Simulation summary

Compound	Symmetry	Case	Method	Remark	Result	expt.
Au₅PdZn₄	Cmmm, No. 65	on the lattice of PdAu5Cu4	r²SCAN	-	bulk modulus 189 GPa	-
CSbV₂	P6₃/mmc, No. 194	+1.5% biaxial strain in the (0001) plane	PET-MAD-S 1.6 (machine-learned potential)	-	volume 14 Å³/atom	-
LuV₂	P6/mmm, No. 191	-	r²SCAN	-	formation energy 0.4 eV/atom	-
Co₄Ir₃	Imm2, No. 44	-	BEEF-vdW	not the ground state	magnetic moment 0.9 μB/atom	-
MgCdS2	Cm	-	r²SCAN	-	volume 24 Å³/atom	-
C₁₀F₈	P2₁/c, No. 14	+2.4% uniaxial strain along [010]	PET-OMat-S+D3(BJ) (machine-learned potential)	-	volume 13 Å³/atom	unstrained C10F8 (P21/c): volume = 11.76 Å³/atom (100 K, diffraction)
F₂Hf₂NbO₈V	Cm, No. 8	-	r2SCANh	-	calculated band gap 4.4 eV	-
Cd₅Hg₂S₄Se₃	R3m, No. 160	-	r²SCAN	-	hole mass (harmonic mean over directions) 0.208 m_e	-
Sr2RuMnO6	P4/mcc	-	r²SCAN	doubtful	magnetic moment 0.5 μB/atom	-
Ba₃O₉Sc₄	R-3, No. 148	-	MACE-MPA-0 (machine-learned potential)	-	formation energy -3.4 eV/atom	-
PdS6Br2	P-1	+0.5% uniaxial strain along [001]	SOGGA11-X	-	calculated band gap 4.0 eV	-
CsTe₄TlY₂	P-6m2, No. 187	+2.4% biaxial strain in the (0001) plane	GGA-PBEsol	-	hole mass (harmonic mean over directions) 0.536 m_e; energy relative to the unstrained cell 6.387 meV/atom; mean in-plane stress, positive in tension 1.228 GPa	-